DFT (PBEsol) run on CuNbO3 in C2/m finished: calculated energy gap = 1.10 eV [experiment: band gap = 2.0 eV]
DFT (LDA) run on Sr4AsBiO in I4mm, on the lattice of Sr4SbBiO finished: calculated minimum vertical band gap = 0.831 eV
HSE03 run on L11 PtPd finished: density of states N(E) averaged over approximately EF ± 0.2 eV = 1.253 states/eV per atom, mean magnitude of the group velocity on the Fermi surface = 4.764 10⁵ m/s
DFT (PBEsol) run on plumbous oxide (PbO) in P42/mnm finished: lowest zone-center optical phonon frequency (negative if imaginary) = -245.8 cm^-1
PET-OMAD-S (machine-learned potential) run on Nb4VCrC2N4 in Cm, +1.5% biaxial strain in the (100) plane finished: lowest zone-center optical phonon frequency (negative if imaginary) = 162.6 cm^-1
DFT (r2SCAN) run on CsRbAuI in F-43m finished: calculated minimum vertical band gap = 3.514 eV
DFT (PBEsol) run on Sc5Rh in C2/m finished: atomic volume = 21.2 Å³ per atom
MACE-MPA-0 (machine-learned potential) run on Mg2PdAuAl in C2/c finished: bulk elastic modulus = 81 GPa
r2SCAN+D3(BJ) run on antiperovskite Sc3InN in Pm-3m, -3% uniaxial strain along [111] finished: atomic volume = 17.1 Å³ per atom [experiment: unstrained Sc3InN (Pm-3m): volume = 17.60 Å³/atom (diffraction)]
DFT (PBEsol) run on ZrNi6Al in P4/mmm finished: density of states N(E) averaged over approximately EF ± 0.2 eV = 0.731 states/eV per atom, shear modulus (VRH average) = 89.14 GPa, VRH Young's modulus = 232.5 GPa, elastic stiffness constant C11 = 278.5 GPa, elastic stiffness constant C12 = 150.9 GPa, elastic stiffness constant C13 = 164.7 GPa
PET-MAD-S 1.6 (machine-learned potential) run on ordered GaAs0.8Sb0.2 in I-4m2 (remark: without LO-TO splitting) finished: maximum zone-center phonon frequency (no LO-TO splitting) = 273 cm^-1
DFT (r2SCAN) run on Ga2NAs in P-4m2, on the lattice of Ga2NP finished: lowest zone-center optical phonon frequency (negative if imaginary) = 59.92 cm^-1